First-principles data

Formula & Symmetry & Method & Result & experimental value \\
\hline
monoclinic GdIBr & Pm, monoclinic & r2SCAN+rVV10 & maximum integrated spin magnetization within an atomic sphere 7.39 μB & - \\
CoGa2I8 & C2/m & r2SCAN+U+rVV10 & maximum integrated spin magnetization within an atomic sphere 2.63 μB & - \\
monoclinic NaFe$_3$Cl$_9$ & Cc, monoclinic & r2SCAN+U+rVV10 & maximum integrated spin magnetization within an atomic sphere 3.87 μB; avg. spin splitting (VBM − 1 eV to VBM) 0.013 eV; avg. spin splitting (CBM to CBM + 1 eV) 0.006 eV; total energy of the lowest non-AM ordering minus that of the lowest AM ordering -0.4 meV per magnetic atom & - \\
orthorhombic SrMnTa$_2$N$_4$ & Cmcm, orthorhombic & DFT-r2SCAN & maximum integrated spin magnetization within an atomic sphere 2.60 μB & - \\
monoclinic K$_2$TlNpSe$_4$ & P2/m, monoclinic & r2SCAN+rVV10 & maximum integrated spin magnetization within an atomic sphere 3.43 μB & - \\
orthorhombic Pu$_3$O$_8$ & Cmc2$_1$, orthorhombic & r2SCAN+U & maximum integrated spin magnetization within an atomic sphere 2.76 μB; total energy of the lowest non-AM ordering minus that of the lowest AM ordering -11 meV per magnetic atom & - \\
orthorhombic Mn$_3$FeN & Cmmm, orthorhombic & DFT-r2SCAN & maximum integrated spin magnetization within an atomic sphere 3.27 μB & - \\
Sr3CaBi2 & Ibam & r2SCAN+rVV10 & maximum integrated spin magnetization within an atomic sphere 0.24 μB & - \\
tetragonal ordered VFeCoGa$_{0.5}$Al$_{0.5}$ & P-4m2, tetragonal & DFT-r2SCAN & maximum integrated spin magnetization within an atomic sphere 1.66 μB; total energy of the lowest non-AM ordering minus that of the lowest AM ordering -0.3 meV per magnetic atom & - \\
tetragonal MnCuAs & - & DFT-r2SCAN & maximum integrated spin magnetization within an atomic sphere 3.97 μB & MnCuAs (tetragonal Cu2Sb type, P4/nmm): ordered moment 3.6 μB (film, for Mn, 300 K, neutron diffraction) \\
tetragonal Fe$_2$Pt$_9$In & P4/mmm, tetragonal & DFT-r2SCAN & maximum integrated spin magnetization within an atomic sphere 3.62 μB & - \\
monoclinic KCoIrSe$_3$ & P2$_1$/m, monoclinic & DFT-r2SCAN & maximum integrated spin magnetization within an atomic sphere 2.15 μB & - \\
LiTlMnCl6 & P312 & r2SCAN+U+rVV10 & maximum integrated spin magnetization within an atomic sphere 4.45 μB & - \\
TlUOsO6 & Imma & DFT-r2SCAN & maximum integrated spin magnetization within an atomic sphere 1.01 μB; total energy of the lowest non-AM ordering minus that of the lowest AM ordering -1.3 meV per magnetic atom & - \\
tetragonal Y$_2$Co$_3$NiGe$_4$ & P-4m2, tetragonal & DFT-r2SCAN & maximum integrated spin magnetization within an atomic sphere 1.21 μB & - \\
Rh2O3(II)-type Fe$_2$O$_3$ & Pbcn, orthorhombic & r2SCAN+U & maximum integrated spin magnetization within an atomic sphere 3.90 μB; avg. spin splitting (VBM − 1 eV to VBM) 0.043 eV; avg. spin splitting (CBM to CBM + 1 eV) 0.016 eV & Fe2O3 (R-3c): ordered moment 4.22 μB (powder, for Fe, neutron diffraction) \\
Ti5Zn6In & Immm & DFT-r2SCAN & maximum integrated spin magnetization within an atomic sphere 0.95 μB & - \\
monoclinic TlCo$_2$O$_4$ & P2/m, monoclinic & r2SCAN+U & maximum integrated spin magnetization within an atomic sphere 1.01 μB & - \\
monoclinic MgIrO$_4$ & P2$_1$/c, monoclinic & DFT-r2SCAN & maximum integrated spin magnetization within an atomic sphere 0.76 μB; total energy of the lowest non-AM ordering minus that of the lowest AM ordering -6.1 meV per magnetic atom & - \\
KGdSiSe4 & P21 & r2SCAN+rVV10 & maximum integrated spin magnetization within an atomic sphere 7.00 μB; avg. spin splitting (VBM − 1 eV to VBM) 0.009 eV; avg. spin splitting (CBM to CBM + 1 eV) 0.005 eV; total energy of the lowest non-AM ordering minus that of the lowest AM ordering 0.0 meV per magnetic atom & - \\
monoclinic FePt$_3$Sb$_8$ & P2/m, monoclinic & DFT-r2SCAN & maximum integrated spin magnetization within an atomic sphere 1.66 μB & - \\
tetragonal Zr$_4$FeRh & P4/mcc, tetragonal & DFT-r2SCAN & maximum integrated spin magnetization within an atomic sphere 1.55 μB & - \\
Ti2Fe2Co2InAl & P-4m2 & DFT-r2SCAN & maximum integrated spin magnetization within an atomic sphere 2.16 μB; avg. spin splitting (VBM − 1 eV to VBM) 0.087 eV; avg. spin splitting (CBM to CBM + 1 eV) 0.066 eV; highest degree of spin polarisation of an electric current 33 %; total energy of the lowest non-AM ordering minus that of the lowest AM ordering 9.6 meV per magnetic atom & - \\
tetragonal CaLaMg$_2$Co & P4/mmm, tetragonal & DFT-r2SCAN & maximum integrated spin magnetization within an atomic sphere 0.81 μB & - \\
orthorhombic MnZn$_5$ & Cmmm, orthorhombic & DFT-r2SCAN & maximum integrated spin magnetization within an atomic sphere 3.57 μB & - \\
orthorhombic EuAuIn & Pnma, orthorhombic & DFT-r2SCAN & maximum integrated spin magnetization within an atomic sphere 6.84 μB; total energy of the lowest non-AM ordering minus that of the lowest AM ordering -11 meV per magnetic atom & - \\
monoclinic NiCr$_2$S$_4$ & C2/m, monoclinic & DFT-r2SCAN & maximum integrated spin magnetization within an atomic sphere 2.62 μB & ordered moment 2 μB (monoclinic, for Cr, neutron diffraction) \\
orthorhombic ZnGaCrO$_4$ & Imma, orthorhombic & r2SCAN+U & maximum integrated spin magnetization within an atomic sphere 2.45 μB; total energy of the lowest non-AM ordering minus that of the lowest AM ordering -1.2 meV per magnetic atom & - \\
orthorhombic Ce$_2$Ir$_3$Ge$_5$ & Ibam, orthorhombic & DFT-r2SCAN & maximum integrated spin magnetization within an atomic sphere 0.84 μB; total energy of the lowest non-AM ordering minus that of the lowest AM ordering -4.7 meV per magnetic atom & - \\
LiTl2US4 & P2/m, no. 10 & DFT-r2SCAN & maximum integrated spin magnetization within an atomic sphere 1.19 μB & - \\
monoclinic VNi$_4$Ge & C2/m, monoclinic & DFT-r2SCAN & maximum integrated spin magnetization within an atomic sphere 0.29 μB & - \\
Ta2Nb5Fe & Pbam & DFT-r2SCAN & maximum integrated spin magnetization within an atomic sphere 2.02 μB; avg. spin splitting (VBM − 1 eV to VBM) 0.023 eV; avg. spin splitting (CBM to CBM + 1 eV) 0.028 eV; total energy of the lowest non-AM ordering minus that of the lowest AM ordering 3.3 meV per magnetic atom & - \\